Computed values

W₃Ge₂Si₄, thin film exposing the (100) face, thickness ≈ 12 Å, indexed as {112} in the underlying tetragonal cell, V substituted for the outermost Si / revPBE / density of states within about 0.2 eV of the Fermi level 0.475 states/eV per atom
Mg₃SSe₂ [#119], (100)-oriented surface, 8.3 Å thick layer / HSE06@PBE / computed band gap 3.82 eV
Hf3ZrO8 [I-42m] / hybrid DFT (HSE06) / computed widest gap near the Fermi level 6.080 eV / computed gap between filled and empty levels 6.080 eV
Sn₂PtS₄Se₂, 2D sheet / RPBE / ionization potential 6.26 eV
AuCu [#187] / EAM (force field) / volume 13.9 Å³ per atom [experiment: AuCu (P4/mmm): volume 14.39 Å³/atom (diffraction)]
Y3Sc2InN6 [Pm] / DFT (PBEsol) / computed widest gap near the Fermi level 0.497 eV / computed gap between filled and empty levels 0.497 eV
Na2MnCl4 [Pbam], (010) surface, 17.6 Å film / revPBE / electron affinity 2.97 eV
NbMoSSe3 [P3m1] / DFT (PBE) (remark: doubtful) / density of states within about 0.4 eV of the Fermi level 0.411 states/eV per atom
CoNi2Si6 [Immm], (001) surface, 17.0 Å film / DFT (PBEsol) / mean distance to the nearest neighbour 2.295 Å / distance between the film's outermost nuclei 15.13 Å / shortest distance between two atoms 2.244 Å
Li₅CuO₂S [#123], N substitutional on S, 1 out of 4 / r2SCAN+rVV10 (remark: doubtful) / net spin moment of the cell 1 μB
RbTiPBr₂ [#187], (11-20)-oriented surface, 4.2 Å thick layer / DFT (PBEsol) / mean distance to the nearest neighbour 2.550 Å / distance between the film's outermost nuclei 5.120 Å / shortest distance between two atoms 2.252 Å
YScN₂ [#123] / DFT (r2SCAN) / lattice constant a 3.343 Å / lattice constant c 4.715 Å